DFT results

Formula	Symmetry	Case	experiment	Method	Remark	Result
hcp copper	-	under biaxial strain of -2% in the (0001) plane	-	EAM (force field)	-	lowest optical phonon frequency at Γ (imaginary shown as negative) 106.2 cm-1
NiAs-type MnSe	P63/mmc	-	-	PET-OMat-S (machine-learned potential)	without LO-TO splitting	maximum zone-center phonon frequency (no LO-TO splitting) 185 cm-1
rock-salt zinc sulphide	-	-	ZnS (8-layer polytype, P63mc): volume = 19.71 Å³/atom (diffraction)	rev-vdW-DF2	-	volume 16.4 A^3/atom
Sn2FeNbO6	No. 123	under 3 GPa pressure	-	WC	-	net magnetic moment μ 0.33 μ_B/atom
Sr5Fe2Cr3O14	P-3m1	-	-	PBE+U	-	unit cell dimension a 5.676 Å; length of lattice vector c 11.76 Å
HfWO5	No. 7	under +4.5% shear between [010] and [100]	-	PET-MAD-S 1.6 (machine-learned potential)	-	energy relative to the unstrained structure 4.209 meV/atom; shearing stress (τ) 2.160 GPa
CsAlSe2	No. 227	-	-	MACE-MPA-0 (machine-learned potential)	-	aggregate compressional wave velocity VP 3.167 km s⁻¹; transverse sound velocity vt of the polycrystalline aggregate 1.084 km s⁻¹; Debye temperature from elastic wave velocities 107.5 K
LiLaRu2O6	No. 123	under 20 GPa pressure	-	DFT (LDA)	doubtful	largest atomic spin magnetic moment 0.000 μ_B
BePbSSe	No. 156	-	-	PET-OMAD-S (machine-learned potential)	-	heat of formation -0.49 eV/atom
potassium hexafluorobismuthate	No. 132	-	-	DFT (PBE)	-	conduction-band effective mass 1.58 mₑ
Sr2ZrNbO6	No. 123	under 6 GPa pressure	-	DFT (PBE)	-	relative volume change -3.392 %
HfSTe	No. 164	with the lattice vectors of MoSTe	-	vdW-DF	-	near-Fermi-level density of states (DOS, window half-width ≈ 0.2 eV) 0.886 states/eV per atom
HfRuN2	P-6m2	-	-	PET-MAD-S 1.6 (machine-learned potential)	-	lowest optical phonon frequency at Γ (imaginary shown as negative) -420.6 cm-1
NaLiC2	No. 44	under biaxial strain of +3% in the (010) plane	-	DFT (PBE)	without LO-TO splitting	maximum zone-center phonon frequency (no LO-TO splitting) 1875 cm-1
Ga4PAs3	Pmm2	-	-	DFT (LDA)	-	hole effective mass (harmonic mean over directions) 0.117 mₑ
willemite-II silicon nitride	-	under 15 GPa pressure	-	DFT (PBEsol)	doubtful	hole effective mass (harmonic mean over directions) 1.305 mₑ